CoCl2 in P-3m1, sheet, 2 layers by LDA => net magnetic moment μ 1.00 Bohr magnetons per atom
RhCo in R-3m, #166 by PBE => net magnetic moment μ 1.25 Bohr magnetons per atom
Mn2Fe3Co3 in R-3m, #166 by PBEsol => net magnetic moment μ 2.06 Bohr magnetons per atom
KTiSe2 in R3m, #160, (11-20) surface, slab thickness = 3.7 Å by LDA => net magnetic moment μ 0.25 Bohr magnetons per atom
Mn2PtNi9 in P4/mmm, #123 by PBEsol => net magnetic moment μ 1.05 Bohr magnetons per atom
hcp Gd in P63/mmc by r2SCAN => net magnetic moment μ 7.92 Bohr magnetons per atom; vs lab value: saturation moment per atom 7.63 μB (low-temperature saturation magnetization)
CrTaO4 in I41md, (110) surface, 4.6 Å film by r2SCAN+rVV10 => net magnetic moment μ 0.50 Bohr magnetons per atom
ThCo2Si2 in I4/mmm, #139, (100) surface, slab thickness = 8.0 Å by r2SCAN => net magnetic moment μ 0.00 Bohr magnetons per atom
Bi3Fe3S8 in R-3m, #166 by PW91 => net magnetic moment μ 0.90 Bohr magnetons per atom
NiFe in P-6m2, (11-20) surface, 4.9 Å film by PBEsol => net magnetic moment μ 1.75 Bohr magnetons per atom
Zr6MnTe2 in P-62m, #189 by r2SCAN => net magnetic moment μ 0.28 Bohr magnetons per atom
Fe2CoNi in P4/mmm by revPBE => net magnetic moment μ 2.04 Bohr magnetons per atom
Mn2SiGe in P21, #4, (100) surface, slab thickness = 13.7 Å by PBE => net magnetic moment μ 0.70 Bohr magnetons per atom
CoAg in P-6m2, #187 by PBEsol => net magnetic moment μ 0.89 Bohr magnetons per atom
CoFe in P-6m2, (11-20) surface, 5.0 Å film by r2SCAN => net magnetic moment μ 2.45 Bohr magnetons per atom
CuCdSn2O6 in R3 by PBEsol => net magnetic moment μ 0.10 Bohr magnetons per atom
L12 Ni3Fe in Pm-3m by PBEsol => net magnetic moment μ 1.19 Bohr magnetons per atom; vs lab value: saturation moment per atom 1.2 μB (Cu3Au type, ordered, approximate)
HfVO4 in P21/c, #14, (001) surface, slab thickness = 10.2 Å by PBEsol => net magnetic moment μ 0.17 Bohr magnetons per atom
NiPd, slab model of the (110) surface, t_film ≈ 8 Å, surface ∥ parent {100}_cubic, outermost Ni → Cu by r2SCAN => net magnetic moment μ 0.36 Bohr magnetons per atom
chromium vanadate in I41md, #109, (110) surface, slab thickness = 6.8 Å by PBE => net magnetic moment μ 0.50 Bohr magnetons per atom
RuCo2 in P-3m1, #164, (0001) surface, slab thickness = 6.1 Å by PBE (remark: not the ground state) => net magnetic moment μ 0.89 Bohr magnetons per atom
Mn2Co2Al3In in Fmmm, #69 by PBEsol => net magnetic moment μ 0.38 Bohr magnetons per atom
ScFeCl6 in R3, #146 by HSEsol => net magnetic moment μ 0.62 Bohr magnetons per atom
Heusler VMn2Al in Fm-3m by PBEsol (remark: doubtful) => net magnetic moment μ 0.49 Bohr magnetons per atom; vs lab value: saturation moment per atom 0.485 μB (L21, 5 K)
TiVGe4 in F222, (110) surface, 8.6 Å film by PBEsol => net magnetic moment μ 0.17 Bohr magnetons per atom
CoNiF4 in Cmmm, #65, (010) surface, slab thickness = 10.0 Å by r2SCAN+rVV10 => net magnetic moment μ 0.83 Bohr magnetons per atom
CoNi in Fd-3m, #227, (001) surface, slab thickness = 5.2 Å by rev-vdW-DF2 => net magnetic moment μ 1.23 Bohr magnetons per atom
FeCoB2 in Amm2, #38, (010) surface, slab thickness = 4.3 Å by r2SCAN+rVV10 => net magnetic moment μ 0.75 Bohr magnetons per atom
1T-vanadium ditelluride by HSE06 => net magnetic moment μ 0.52 Bohr magnetons per atom
Fe5Co2Pt2Ni in P2/m by revPBE => net magnetic moment μ 1.95 Bohr magnetons per atom
C38-type manganese aluminum germanide, (100) surface, slab thickness = 3.9 Å by LDA => net magnetic moment μ 1.07 Bohr magnetons per atom
CrMnSe2 in P-3m1, #164, (10-10) surface, slab thickness = 9.9 Å by PBE (remark: not the ground state) => net magnetic moment μ 1.95 Bohr magnetons per atom